DFT results

## Ga1 N1 in #194
PBEsol results
remark: without LO-TO splitting
highest optical phonon frequency at Γ: 595 cm⁻¹
expt.: Ga1 N1 (F-43m): highest zone-centre phonon = 552 cm⁻¹

## Ba2La2InGa3Al4 in I4mm, on the lattice of Ba2Sr2InGa3Al4
PET-OMat-S (machine-learned potential) results
remark: without LO-TO splitting
highest optical phonon frequency at Γ: 258 cm⁻¹

## full-Heusler NbFe2Al in Fm-3m, +1% biaxial strain in the (110) plane
PBEsol results
remark: without LO-TO splitting
highest optical phonon frequency at Γ: 348 cm⁻¹

## Cd2 S4 Se1 Zn3 in #119, same cell size and shape as Mg2Zn3S4Se
r²SCAN+D4 results
remark: without LO-TO splitting
highest optical phonon frequency at Γ: 334 cm⁻¹